When positive charge carriers (holes) in BaSc2F8 (C2/m) is calculated with HSE06+SOC (remark: The holes are so heavy that they may hop rather than move in bands, which the calculation assumes), the thermopower at 600 K for a doping level of 1e+18 cm⁻³ is 836 uV/K, the thermopower at 600 K for a doping level of 1e+19 cm⁻³ is 638 uV/K, the thermopower at 600 K for a doping level of 1e+20 cm⁻³ is 439 uV/K and the thermopower at 600 K for a doping level of 1e+21 cm⁻³ is 236 uV/K.
We ran r2SCAN on Sr2RhIrO8 (P-1) and found that its mean onsite force constant of the strontium atoms is 102 N/m, its mean onsite force constant of the rhodium atoms is 553 N/m, its mean onsite force constant of the iridium atoms is 773 N/m and its mean onsite force constant of the oxygen atoms is 207 N/m.
When holes in hexagonal BaBr2 (P-62m) is calculated with r2SCAN+SOC, the thermopower at room temperature for a doping level of 1e+18 cm⁻³ is 648 uV/K, the thermopower at room temperature for a doping level of 1e+19 cm⁻³ is 450 uV/K, the thermopower at room temperature for a doping level of 1e+20 cm⁻³ is 256 uV/K and the thermopower at room temperature for a doping level of 1e+21 cm⁻³ is 91 uV/K.
We ran r2SCAN+rVV10 on Sr3SnS4 (Pmm2) and found that its spontaneous electric polarisation (Ps) is 13.4 μC/cm2, its upper-bound estimate of the polarization reversal barrier Eb is 6.4 meV atom⁻¹, its upper bound on the polar well depth is 6.4 meV atom⁻¹, its upper limit on the intrinsic ferroelectric switching field Esw is 4.5 MV/cm and its excess energy of the non-polar reference phase over the polar crystal is 6.4 meV atom⁻¹.
We ran r2SCAN+rVV10 on rhombohedral Bi (R-3m) and found that its thermal pressure coefficient along the a axis at room temperature is 1.3 MPa/K, its b-axis thermal pressure coefficient at room temperature is 1.3 MPa/K and its thermal pressure slope ∂Pth/∂T along c at room temperature is 1.1 MPa/K.
We ran r2SCAN+SOC on positive charge carriers (holes) in Sc2P3N7 (P-42_1m) and found that its max. power factor/τ (T = 300 K) is 13 ×10¹⁰ W/(m K² s), its max. power factor/τ (T = 600 K) is 29 ×10¹⁰ W/(m K² s) and its max. power factor/τ (T = 900 K) is 40 ×10¹⁰ W/(m K² s).
We ran r2SCAN on Ba4InSbO8 (Cmmm) and found that its F_vib(50 K) is 49 meV atom⁻¹, its F_vib(100 K) is 46 meV atom⁻¹, its F_vib(200 K) is 31 meV atom⁻¹, its F_vib(298 K) is 8 meV atom⁻¹, its F_vib(600 K) is -104 meV atom⁻¹ and its F_vib(1000 K) is -309 meV atom⁻¹.
We ran r2SCAN+U on Ca2AlMoO6 (P21/c) (remark: without LO-TO splitting) and found that its ω_max(Γ) is 826 cm-1.
When NiCoCr4S8 (F-43m) is calculated with r2SCAN (remark: may be too low, without LO-TO splitting), the largest phonon frequency in the Brillouin zone is 390 cm-1.
When Bi2Ge2Te5 (R3m) is calculated with r2SCAN+rVV10 and r2SCAN, the elastic modulus c11 is 71.1 GPa, the elastic modulus c12 is 22.6 GPa, the elastic modulus c13 is 16.8 GPa, the elastic modulus c33 is 40.6 GPa, the elastic modulus c44 is 13.0 GPa and the elastic modulus c14 is 3.7 GPa.
We ran r2SCAN+rVV10 on CaBr2·6H2O (P321) and found that its cell volume per atom is 10 A^3/atom. When it is measured, the volume is 11.04 Å³/atom (diffraction).
We ran r2SCAN on Mg2V2O7 (C2/c) and found that its RMS atomic displacement (O, a axis, 298 K) is 0.127 Å, its b-axis RMS displacement of O at 298 K is 0.113 Å and its r.m.s. amplitude of thermal vibration of O along the c-axis at T = 298 K is 0.106 Å.
When Y3CuSiSe7 (P6_3) (at 300 K) is calculated with r2SCAN, the a-axis lattice thermal conductivity of a single 100 nm grain is 1.1 W/(m K), the intragranular κ_lat along the b axis (grain size 100 nm) is 1.1 W/(m K) and the intragrain lattice thermal conductivity along c for a grain size of 100 nm is 1.1 W/(m K).
When LaYZn2As2O2 (P4mm) (at 600 K) is calculated with r2SCAN, the phonon frequency below which 50% of the heat is carried for a grain size of 100 nm is 73 cm-1 and the phonon frequency below which 90% of the heat is carried for a grain size of 100 nm is 393 cm-1.
When free carriers (electrons) in Cs2KSmCl6 (Fm-3m) is calculated with r2SCAN+SOC, the thermopower at 900 K for a doping level of 1e+18 cm⁻³ is -772 uV/K, the thermopower at 900 K for a doping level of 1e+19 cm⁻³ is -573 uV/K, the thermopower at 900 K for a doping level of 1e+20 cm⁻³ is -375 uV/K and the thermopower at 900 K for a doping level of 1e+21 cm⁻³ is -181 uV/K.
When ordered Sr0.5Ca0.5O2 (C2) (at 300 K) is calculated with r2SCAN, the lattice thermal conductivity is 5.5 W/(m K), the isotopically pure lattice thermal conductivity is 5.6 W/(m K), the phonon thermal conductivity for a grain size of 100 nm is 4.1 W/(m K), the lattice thermal diffusivity αL is 2.3 mm²/s, the isochoric heat capacity per unit volume is 2.45 MJ/(m³ K) and the anharmonic phonon line width in % of frequency (heat-capacity-weighted average) is 2.0.